HSE predicts that ordered Al0.5In0.5P0.75As0.25 (P3m1, #156) has a density of 3.963 g/cm³, a mean distance to the nearest neighbour of 2.455 Å, a lattice constant a of 4.049 Å, a lattice constant c of 13.32 Å and a mean distance from the In site to its 4 nearest neighbours of 2.525 Å.

r²SCAN gives InGaP2 (Cmmm) (at 6 GPa) a volume of 22.5 Å³ per atom.

r2SCAN+SOC gives SrCuPtGe2 (I-4m2, #119) a volume of 19.3 Å³ per atom.

HSE gives ordered Ba0.5Sr0.5SO4 (R-3, #148) (under 5 GPa pressure) (remark: without LO-TO splitting) a highest zone-center phonon frequency of 1211 cm⁻¹.

GGA-PBEsol gives MgScNi4 (F-43m, #216) a volume of 12.9 Å³ per atom.

GGA-PBEsol predicts that Mg2PdO4 (Cmmm, #65) has a bulk modulus of 117 GPa.

Experiment gives unstrained KNbO3 (R3m) a highest zone-centre phonon of 600 cm⁻¹ (A1(TO) frequency). r²SCAN gives rhombohedral KNbO3 (+0.5% uniaxial deformation along [1-100]) (remark: doubtful: the cells may differ in a second way, such as a distortion that only some of them made, so their differences needn't come from the stated change; without LO-TO splitting) a highest zone-center phonon frequency of 593 cm⁻¹.

PET-MAD-S 1.6 (machine-learned potential) predicts that W2MoPd (P4/mmm, #123) has an elastic constant C44 of 86.22 GPa, a Poisson's ratio (Hill average) of 0.354, a longitudinal speed of sound in a polycrystal of 4.795 km/s, a transverse speed of sound in a polycrystal of 2.277 km/s and an elastic Debye temperature of 305.3 K.

HSE predicts that CaInFeF6 (P3m1) has a formation energy of -2.78 eV per atom.

PET-OMat-S+D3(BJ) (machine-learned potential) gives Ba3SrNb2O9 (P-3m1, #164) ((0001) plane strained biaxially by -1.2%) an energy relative to the unstrained cell of 2.557 meV/atom and a mean in-plane stress, positive in tension of -2.163 GPa.

PET-OMAD-S (machine-learned potential) gives BaSr2La (P4/mmm, #123) (remark: doubtful: it relaxed to a cell whose proportions differ from the given one's by over 8%; without LO-TO splitting) a highest zone-center phonon frequency of 96 cm⁻¹.

GGA-PBEsol gives La2Zr2O5S2 (I4/mmm, #139) (under 6 GPa pressure) (remark: without LO-TO splitting) a highest zone-center phonon frequency of 870 cm⁻¹.